According to HSE06 hybrid DFT, $\mathrm{Fe_{Pd}}$ in Ti$_2$Pd$_2$Ni$_2$InAl (P$\bar{4}$m2, #115) (substituted fraction x = 1/8) has a density of states within about 0.4 eV of the Fermi level of 0.513 states/eV per atom.

According to r2SCAN meta-GGA, SrLa4Ag5 (P4/mmm) has a lattice constant a of 3.840 Å, a lattice constant c of 19.12 Å, a density of 6.966 g/cm³, a mean distance to the nearest neighbour of 3.294 Å and a shortest distance between two atoms of 3.244 Å.

According to r2SCAN meta-GGA, a (010) film of Ba3IrO6 (about 12 Å thick (on the ordered crystal's own axes), with Se for the outermost O) has a density of states within about 0.2 eV of the Fermi level of 0.311 states/eV per atom, a spin polarisation near the Fermi level of -99.98 % and a largest spin moment on one atom of 1.202 μB.

According to HSE06 hybrid DFT, a neutral S-on-Se antisite (site 2 of 3) in Zn7SSe6 (Imm2) (28-atom cell) has a theoretical widest gap near the Fermi level of 2.475 eV and a theoretical gap between filled and empty levels of 2.475 eV.

According to DFT-LDA, YAl$_5$N$_6$ (P2/m, #10) (remark: doubtful: it includes the strain energy of another functional's geometry) has an energy of formation of -1.51 eV per atom.

At the optB88-vdW level, Sr3Au2Sn4 (C2/m) shows a theoretical band gap of 0.00 eV.

According to r2SCAN+rVV10, TlCuSe (P4/nmm, #129) has a lattice constant a of 4.023 Å and a lattice constant c of 8.302 Å. When it is measured, a = 4.087, c = 8.195 Å (X-ray diffraction).

According to MS-B86bl, the (100) surface of Cs2PbF2Cl2 (I4/mmm) (9.7 Å film) (remark: doubtful: it includes the strain energy of another functional's geometry) has a surface energy of 0.11 J/m².

At the DFT (PBEsol) level, a (100) slab of CaAl$_2$Se$_4$ (about 7 Å thick, orientation given in the ordered crystal's axes, with sulfur in place of the outermost selenium) shows an ionization potential of 6.36 eV.

According to DFT (PBEsol), the LiC$_2$HO$_2$ (010) surface (P$\bar{1}$, #2) (4.7 Å slab) has a theoretical band gap of 2.75 eV.

At the r2SCAN+SOC level, the Ta$_5$Nb$_4$Ru (110) surface (P4/mmm, #123) (9.1 Å slab) shows a theoretical band gap of 0.00 eV.

At the r2SCAN+rVV10 level, a neutral Al vacancy (next to 1 P and 3 Sb) in InAl3P3Sb (R3m) (32-atom cell, from the pure elements) (remark: doubtful) shows a defect formation energy of 2.48 eV.

According to r2SCAN meta-GGA, Al$_4$SiN$_2$S (Fmm2, #42) has a volume of 15.1 Å³ per atom.

At the DFT-LDA level, the MgYNiCu (110) surface (F$\bar{4}$3m, #216) (4.6 Å slab) (remark: doubtful: the k-mesh, or the interpolation on it, may be too coarse) shows a density of states within about 0.2 eV of the Fermi level of 0.558 states/eV per atom.

At the DFT (PBEsol) level, SrHfCu$_4$Al$_2$ (P$\bar{6}$m2, #187) shows a density of states within about 0.4 eV of the Fermi level of 0.469 states/eV per atom.

At the r2SCAN meta-GGA level, the Ta$_4$MoC$_4$ (100) surface (I4/m, #87) (6.9 Å slab) shows a surface energy of 2.76 J/m².

According to r2SCAN+SOC, a sheet of Zr4Se3Te5 (Pm) (1 layer) has a density of states within about 0.2 eV of the Fermi level of 0.126 states/eV per atom.

According to r2SCAN+SOC, CaNbIr$_2$Al (F222, #22) has a density of states within about 0.4 eV of the Fermi level of 0.654 states/eV per atom.

According to DFT (PBEsol), ordered Ba$_{0.8}$Ca$_{0.2}$Te (R$\bar{3}$m, #166) (remark: without LO-TO splitting) has a top optical phonon of 185 cm⁻¹.

At the HSE06 hybrid DFT level, La$_4$CoTe$_2$ (I4/mmm, #139) shows a theoretical band gap of 0.00 eV.

According to DFT (PBEsol), the CdZnSeTe (010) surface (Cc, #9) (12.9 Å slab) has a surface energy of 0.32 J/m².

According to HSE12s, NbIrCo$_2$ (P4/mmm, #123) has a density of states within about 0.4 eV of the Fermi level of 0.353 states/eV per atom.

At the WC level, the TiSiC$_2$ (11$\bar{2}$0) surface (P3m1, #156) (4.9 Å slab) shows an electron affinity of 3.58 eV.

According to r2SCAN meta-GGA, YNbSe$_4$ (C2/c, #15) has an energy of formation of -1.30 eV per atom.

According to r2SCAN meta-GGA, neutral $\mathrm{V_{Pt}}$ in Co$_2$PtNi (I4/mmm, #139) (36-atom supercell) has a mean outward shift of the defect site's first shell of neighbours of -0.067 Å and a largest shift of a host atom of 0.079 Å.

At the PBEsol+SOC level, $\mathrm{Sb_{S}}$ in Na$_2$Al$_2$SSe$_3$ (C2, #5) (substituted fraction x = 1/6) shows a net spin moment of the cell of 0.952 μB, a largest spin moment on one atom of 0.271 μB and a largest orbital moment on one atom, in size of 0.029 μB.

According to PET-OMat-S (machine-learned potential), In$_3$GaNAs$_3$ (Cm, #8) has a lowest optical phonon at the zone centre (negative if imaginary) of 34.96 cm⁻¹.

According to HSE06 hybrid DFT, the Ag$_4$Al$_5$ (100) surface (I4/mmm, #139) (4.3 Å slab) has a work function of 4.27 eV.

According to r2SCAN+D3(BJ)-ATM, $\mathrm{Ca_{Pt}}$ in fluorite-type PtSn$_2$ (substituted fraction x = 1/8) (remark: doubtful) has a substitution energy of 2.60 eV.

According to DFT (PBEsol), the LaTa$_2$Fe$_3$ (110) surface (P4/mmm, #123) (8.6 Å slab) has a theoretical band gap of 0.00 eV.

At the SG4 level, neutral $\mathrm{V_{As}}$ in CuIn$_3$As$_2$Se$_2$ (P$\bar{4}$m2, #115) (vs. pure elements, 32 atoms/cell) shows a defect formation energy of 2.06 eV.

At the r2SCAN meta-GGA level, TaTi2SiC4 (P3m1) shows a lattice constant a of 3.284 Å and a lattice constant c of 10.88 Å.